PBE predicts that Na6CrAs4 (P63mc, #186) has a net magnetic moment μ of 0.00 Bohr magnetons per atom. LDA predicts that MoReTe4 (P-6m2, #187) (at 2 GPa) has a net magnetic moment μ of 0.00 Bohr magnetons per atom. PBEsol gives MnCoTi2O6 (R3) (remark: not the ground state) a net magnetic moment μ of 0.71 Bohr magnetons per atom. MS2 gives MnFe3 (P2/m, #10) (+3.38% shear, axes [001] and [010]) a net magnetic moment μ of 1.75 Bohr magnetons per atom. LDA predicts that Cr2OSI2 (Pmm2, #25) has a net magnetic moment μ of 1.00 Bohr magnetons per atom. PBEsol predicts that Fe2CSe (Pmc21, #26) (lattice fixed to that of Fe2CTe) has a net magnetic moment μ of 0.46 Bohr magnetons per atom. PBEsol predicts that RuNi2Cd (Fm-3m, #225) has a net magnetic moment μ of 0.53 Bohr magnetons per atom. LDA gives CdSn2CuO4 (Imm2) a net magnetic moment μ of 0.00 Bohr magnetons per atom. HSE06 gives WVO4 (Pmma, #51) (magnetic ordering: ferromagnetic) a net magnetic moment μ of 0.25 Bohr magnetons per atom. PBE predicts that Cr2OTeBr2 (Pmm2, #25) has a net magnetic moment μ of 1.08 Bohr magnetons per atom. PBE+D3(BJ) gives VAsCl (Amm2, #38) (uniaxial [001] strain of -1.6%) a net magnetic moment μ of 0.00 Bohr magnetons per atom. PBE+U gives Li3RuCo2O6 (C2/m) a net magnetic moment μ of 0.00 Bohr magnetons per atom. LDA predicts that L10 FeNi (P4/mmm) (-3% uniaxial strain along [110], other dimensions held) has a net magnetic moment μ of 1.43 Bohr magnetons per atom. Experiment gives unstrained Fe0.5Ni0.5 (alloy, Fm-3m) a saturation moment per atom of 1.65 μB (magnetisation). LDA gives EuS (Fm-3m) a net magnetic moment μ of 3.44 Bohr magnetons per atom. In experiments on EuS (Fm-3m), the saturation moment per atom is 3.48 μB (NaCl type). PBEsol gives CrTiSiN (R3m) (-2% biaxial strain in the (0001) plane) a net magnetic moment μ of 0.11 Bohr magnetons per atom. PBE+U predicts that Sr2TiMnO6 (P4/mmm, #123) (at 4 GPa) (remark: not the ground state) has a net magnetic moment μ of 0.31 Bohr magnetons per atom. r²SCAN gives CdMnTi2O6 (R-3, #148) (R-3 ordered phase, 100% dissimilar pairs) a net magnetic moment μ of 0.50 Bohr magnetons per atom. PBEsol gives Ti3Cr2N5 (C2/m, #12) (ε_biax = +1.6% in the (010) plane, all other strains zero) a net magnetic moment μ of 0.41 Bohr magnetons per atom. SCAN gives Co7GeSi (P3m1, #156) (at 9 GPa) a net magnetic moment μ of 1.14 Bohr magnetons per atom. PBE gives Mn2CoNi (Pmmm) (+0.75% biaxial strain in the (100) plane) (remark: doubtful) a net magnetic moment μ of 0.26 Bohr magnetons per atom. WC predicts that Fe2PtNi (Pmmm, #47) (ε_biax = +1.6% in the (010) plane, all other strains zero) has a net magnetic moment μ of 1.62 Bohr magnetons per atom. PBE predicts that YTiSO6 (P312, #149) (lattice fixed to that of LaTiSO6) has a net magnetic moment μ of 0.06 Bohr magnetons per atom. r²SCAN gives MnCuTe2 (P4/mmm, #123) a net magnetic moment μ of 1.09 Bohr magnetons per atom. PBEsol gives a sheet of AgCrP2Se6 (+1.2% uniaxial strain in its plane, at right angles to a shortest lattice vector) a net magnetic moment μ of 0.30 Bohr magnetons per atom. PBEsol gives CoGa2O4 (Fd-3m, #227) a net magnetic moment μ of 0.00 Bohr magnetons per atom. PBEsol predicts that IrCo2 (P-3m1, #164) (remark: not the ground state) has a net magnetic moment μ of 1.11 Bohr magnetons per atom. r²SCAN predicts that MnFeCo3Ni3 (P4mm) has a net magnetic moment μ of 1.66 Bohr magnetons per atom. LDA gives KCrH3 (Pm-3m) a net magnetic moment μ of 0.79 Bohr magnetons per atom. AM05 gives HfCo2 (Fd-3m, #227) (remark: doubtful) a net magnetic moment μ of 0.00 Bohr magnetons per atom. PBE predicts that Ru5Pt3Ag2 (Cmmm) has a net magnetic moment μ of 0.12 Bohr magnetons per atom. r²SCAN gives CoNi2 (Fm-3m, #225) a net magnetic moment μ of 1.17 Bohr magnetons per atom. PBE predicts that NbTi2VS8 (P2/m, #10) has a net magnetic moment μ of 0.11 Bohr magnetons per atom.